[HSE06] cubic Mg4TeSe3 (Pm-3m), +2% biaxial strain in (111), no Poisson relaxation (remark: without LO-TO splitting): top optical phonon = 248 cm⁻¹
[GAM] cubic HfPtCuZn (F-43m) (remark: without LO-TO splitting): top optical phonon = 184 cm⁻¹
[PBEsol] cubic HfV2 (Fd-3m), on the lattice of TaV2 (remark: without LO-TO splitting): top optical phonon = 316 cm⁻¹
[PET-OMat-S (machine-learned potential)] orthorhombic Cd2Zn2S3Se (Pmm2) (remark: without LO-TO splitting): top optical phonon = 293 cm⁻¹
[MACE-MPA-0 (machine-learned potential)] TlSbF4 (C2), +1% biaxial strain in the (001) plane (remark: without LO-TO splitting): top optical phonon = 491 cm⁻¹
[SevenNet-l3i5 (machine-learned potential)] monoclinic Pb6Bi3IBr2 (C2/m) (remark: without LO-TO splitting): top optical phonon = 76 cm⁻¹
[r²SCAN] rhombohedral Mg2Pb2SnS5 (R3m), at p = 2 GPa (remark: without LO-TO splitting): top optical phonon = 335 cm⁻¹
[rVV10] monoclinic ZrTiTe4 (P2/m), uniaxial strain ∥ [001]: -3%, transverse dimensions constant (remark: without LO-TO splitting): top optical phonon = 236 cm⁻¹
[WC] FeSi2 (Fm-3m), +3.6% biaxial strain in the (001) plane, other dimensions held (remark: doubtful: differences from other cells or methods may come from unequal k-meshes, smearings or other settings; without LO-TO splitting): top optical phonon = 276 cm⁻¹
[r²SCAN] orthorhombic Na2CdCl4 (Cmmm), fixed Na2MgCl4 cell (remark: without LO-TO splitting): top optical phonon = 228 cm⁻¹
[r²SCAN] A15 V3Au, under biaxial strain of -0.8% in the (110) plane (remark: without LO-TO splitting): top optical phonon = 250 cm⁻¹
[HISS] L12 Pt3In (Pm-3m), +1.6% biaxial strain in the (111) plane, other dimensions held (remark: without LO-TO splitting): top optical phonon = 177 cm⁻¹
[HSE06] K2S2O5 (P21/m), -1.5% biaxial strain in the (001) plane (remark: without LO-TO splitting): top optical phonon = 1223 cm⁻¹
[PBEsol+D4] ceria (CeO2) (Fm-3m), applied [001]–[110] shear of +3% (remark: without LO-TO splitting): top optical phonon = 441 cm⁻¹ [observed: unstrained CeO2 (fluorite, Fm-3m): highest zone-centre phonon 465 cm⁻¹]
[PET-MAD-S 1.6 (machine-learned potential)] orthorhombic Au4CuSn3 (Pmm2) (remark: without LO-TO splitting): top optical phonon = 180 cm⁻¹
[PBEsol] rhombohedral In7P2As2Sb3 (R3m), under uniaxial strain of +1.2% in the [0001] direction (remark: without LO-TO splitting): top optical phonon = 293 cm⁻¹
[PBEsol] FeSi-type RuGe, under uniaxial strain of +1% in the [110] direction (remark: without LO-TO splitting): top optical phonon = 301 cm⁻¹
[PBEsol] monoclinic NiTa2O6 (C2/m) (remark: without LO-TO splitting): top optical phonon = 826 cm⁻¹
[PET-OMat-S (machine-learned potential)] tetragonal CdAu5Al (P4/mmm) (remark: without LO-TO splitting): top optical phonon = 279 cm⁻¹
[PET-OMAD-S (machine-learned potential)] B19 VPt (remark: without LO-TO splitting): top optical phonon = 265 cm⁻¹
[HSE06] monoclinic In4HfO8 (C2/m) (remark: without LO-TO splitting): top optical phonon = 747 cm⁻¹
[PBEsol] monoclinic Ba2AuIn3 (Cm), under biaxial strain of -3% in the (001) plane (remark: without LO-TO splitting): top optical phonon = 150 cm⁻¹
[vdW-DF2] monoclinic In2BiSbSe4 (P2/m), under biaxial strain of +1.6% in the (001) plane (remark: without LO-TO splitting): top optical phonon = 127 cm⁻¹
[optPBE-vdW] monoclinic K2SnBr4 (C2/m) (remark: doubtful: it relaxed to a cell whose proportions differ from the given one's by over 8%; without LO-TO splitting): top optical phonon = 134 cm⁻¹